DFT results

With PBE+U, we obtain for a neutral Ti vacancy (site 1 of 2) in BaSrTi2O6 in R3m (30-atom cell) a net spin magnetic moment per cell of 3.993 Bohr magnetons and a maximum local spin moment of 0.849 Bohr magnetons.
In the lab, bulk In2O3 (bixbyite, Ia-3) shows a band gap of 2.9 eV. Calculations on the (0001) surface plane of corundum-type diindium trioxide (slab thickness = 9.7 Å) with PBE0@PBE yield a theoretical minimum direct band gap of 3.522 eV.
Calculations on substitutional aluminum on the zinc site (AlZn) (next to 3 S and 1 Se) in ordered ZnSe₀.₅S₀.₅ in P3m1, No. 156 (1/16 substitution) with r2SCAN meta-GGA (remark: doubtful) yield a net spin magnetic moment per cell of 0.233 Bohr magnetons and a maximum local spin moment of 0.020 Bohr magnetons.
Calculations on a neutral zirconium-site vacancy (VZr) in ordered Hf₀.₅Zr₀.₅C in P4/mmm, No. 123 (32 atoms per supercell) with DFT (PBEsol) yield an average displacement of first-nearest-neighbor atoms away from the defect site of 0.085 Å and a displacement d_max of the most displaced host atom of 0.087 Å.
Calculations on the (110) surface of Hf in Fm-3m (14.0 Å film) with DFT (PBEsol) yield a mean distance to the closest neighbouring atom of 3.036 Å, a slab thickness between the outermost nuclei of 12.21 Å and a minimum nearest-neighbour distance of 2.980 Å.
Experimentally, BaSnP2O8 (C2/m) has a = 8.214, b = 5.246, c = 7.894 Å (single crystal, single-crystal X-ray diffraction, on the paper's own axes). With r2SCAN meta-GGA, we obtain for α-BaSnP₂O₈ an a of 8.216 Å, a b of 5.261 Å, a c-axis length of 7.913 Å and a lattice parameter β (conventional cell) of 94.73 degrees.
With rev-vdW-DF2, we obtain for Ba2ZrPbO6 in Fm-3m a theoretical largest spacing between adjacent energy levels near the Fermi level of 2.345 eV and a theoretical occupied-unoccupied gap of 2.345 eV.
With r2SCAN meta-GGA, we obtain for ordered Sc₀.₇₅Al₀.₂₅N in Pm3̄m, No. 221 a frequency of the highest optical mode at Γ in the computed cell of 576.8 cm^-1 and an enthalpy of mixing ΔH_mix from the Fm3̄m end members ScN and AlN of 138.0 meV atom⁻¹.